First-principles data

Q: What does OFR2 give for InAl6Sb3As4 in C2/m (at 8 GPa)?
A: The density of states within about 0.4 eV of the Fermi level is 0.329 states/eV per atom.

Q: What does GGA-PBEsol give for Ba2H2O2ClBr in P3m1?
A: The calculated band gap is 4.48 eV.

Q: What does SCAN give for hexagonal YHfB$_{4}$ in P6/mmm (m/n superlattice, m = 2, n = 2)?
A: The formation energy is -0.83 eV/atom.

Q: What does MS2 give for tetragonal SrSn$_{2}$S$_{3}$ in I4/mmm?
A: The volume is 25.5 Å³/atom.

Task: estimate the r²SCAN result for hexagonal ZnO in P6$_{3}$mc (+1% biaxial strain parallel to (11$\bar{2}$0)).
Answer: lowest optical phonon at the zone centre (negative if imaginary) 30.43 cm⁻¹

Task: estimate the BLYP result for orthorhombic VIr$_{3}$ in Pmmn (remark: doubtful: it includes the strain energy of another functional's geometry).
Answer: formation energy -0.40 eV/atom

Task: estimate the r²SCAN result for orthorhombic KTe in Pbam (-1.6% biaxial strain parallel to (001)).
Answer: volume 35.2 Å³/atom
Experimentally, unstrained KTe (P63/mmc) has a volume of 42.70 Å³/atom (diffraction).

Q: What does GGA-PBEsol give for tetragonal Ba$_{5}$Au$_{2}$O$_{8}$ in I4/mmm?
A: The volume is 17.0 Å³/atom.

Q: What does r²SCAN give for rhombohedral AlRhF$_{6}$ in R$\bar{3}$?
A: The volume is 11.1 Å³/atom.

Q: What does AM05 give for monoclinic Sr$_{6}$Ag$_{3}$AlSn$_{2}$ in C2 (uniaxial strain ε = +2% along [001])?
A: The calculated band gap is 0.00 eV.

Task: estimate the GGA-PBEsol result for cubic MgHfPtZn in F$\bar{4}$3m.
Answer: volume 16.6 Å³/atom

Q: What does GGA-PBEsol give for AgSc2In in Pmmm?
A: The volume is 20.5 Å³/atom.

Q: What does MACE-MPA-0+D3(BJ) (machine-learned potential) give for monoclinic In$_{2}$GaAlAs$_{3}$P in Cm (+2% equibiaxial strain in (001), other strain components zero)?
A: The lowest optical phonon at the zone centre (negative if imaginary) is 55.04 cm⁻¹.

Q: What does PET-OMAD-S (machine-learned potential) give for tetragonal In$_{2}$Ga$_{5}$Sb$_{7}$ in I$\bar{4}$m2?
A: The shear modulus (Hill average) is 23.58 GPa, the Young's modulus (Hill average) is 60.34 GPa, the elastic constant C11 is 83.11 GPa, the elastic constant C12 is 18.45 GPa, the elastic constant C13 is 35.20 GPa and the elastic constant C33 is 66.26 GPa.

Task: estimate the r²SCAN result for trigonal HgZn$_{3}$S$_{3}$Se in P3m1.
Answer: calculated band gap 1.26 eV

Task: estimate the HSE result for tetragonal CuO in P4$_{2}$/mmc.
Answer: volume 10.9 Å³/atom
Experiment gives CuO (C2/c) a volume of 10.13 Å³/atom (diffraction).

Task: estimate the r2SCAN+D3(BJ) result for hexagonal PtS$_{2}$ in P6$_{3}$mc (remark: without LO-TO splitting).
Answer: highest zone-center phonon 348 cm-1
Measurements on PtS2 (P-3m1) find a highest zone-centre phonon of 343 cm⁻¹ (film, Raman).

Q: What does r²SCAN give for PtCd2 in Fm-3m?
A: The density is 10.74 g/cm³, the mean distance to the nearest neighbour is 2.763 Å, the lattice constant a is 6.380 Å and the mean distance from the Cd site to its 4 nearest neighbours is 2.763 Å.

Task: estimate the GGA-PBEsol result for orthorhombic Ta$_{3}$Mo$_{5}$ in Cmmm.
Answer: lowest optical phonon at the zone centre (negative if imaginary) 143.5 cm⁻¹, electron-phonon coupling constant λ 0.236 and electrons' mean free path at 300 K 18.41 nm

Q: What does BEEF-vdW give for orthorhombic Tl$_{3}$IBr$_{2}$ in Immm (remark: without LO-TO splitting)?
A: The highest zone-center phonon is 72 cm-1.

Task: estimate the SOGGA result for cubic IrPdCuGa in F$\bar{4}$3m.
Answer: calculated band gap 0.00 eV

Q: What does HSE give for tetragonal Mg$_{2}$LaZn$_{2}$ in I4/mmm (-3% biaxial strain parallel to (110))?
A: The lowest optical phonon at the zone centre (negative if imaginary) is 93.46 cm⁻¹.

Task: estimate the GW (G₀W₀@PBEsol) result for tetragonal scheelite BiVO$_{4}$ in I4$_{1}$/a.
Answer: calculated smallest direct gap 3.598 eV

Q: What does r²SCAN give for orthorhombic Zr$_{2}$Ag$_{3}$Ge in Pmm2?
A: The volume is 18.5 Å³/atom.

Q: What does GGA-PBEsol give for PtRh2Zn in Cmmm?
A: The density of states within about 0.2 eV of the Fermi level is 0.882 states/eV per atom, the mean Fermi velocity is 4.424 10⁵ m/s, the shear modulus (Hill average) is 102.7 GPa, the Young's modulus (Hill average) is 270.3 GPa, the Poisson's ratio (Hill average) is 0.317 and the longitudinal speed of sound in a polycrystal is 5.226 km/s.

Q: What does GGA-PBEsol give for titanite-type CaGe2O5 in C2/c (+2% biaxial strain in the (001) plane)?
A: The volume is 11.7 Å³/atom.
Experiment gives unstrained CaGe2O5 (P1) a volume of 11.28 Å³/atom (diffraction).

Task: estimate the r²SCAN result for monoclinic InSbF$_{6}$ in C2/m.
Answer: lattice constant a 10.03 Å, lattice constant b 6.041 Å, lattice constant c 5.791 Å, density 4.054 g/cm³, mean distance to the nearest neighbour 2.096 Å and β of the conventional cell 125.1 °

Task: estimate the r2SCAN+D3(BJ)+SOC result for trigonal NbWSSe$_{3}$ in P3m1.
Answer: calculated band gap 0.00 eV

Task: estimate the BLYP result for tetragonal RhCu$_{2}$Al in P4/mmm.
Answer: volume 13.5 Å³/atom

Task: estimate the rVV10 result for triclinic AlClBr$_{2}$ in P1 (remark: doubtful: it relaxed to a cell whose proportions differ from the given one's by over 8%).
Answer: formation energy -1.48 eV/atom

Q: What does GW (G₀W₀@HSE06) give for cubic Rb$_{2}$NaInCl$_{6}$ in Fm$\bar{3}$m?
A: The calculated band gap is 6.45 eV.

Q: What does PBEsol+SOC give for cubic TiRh$_{7}$ in Fm$\bar{3}$m?
A: The calculated band gap is 0.00 eV.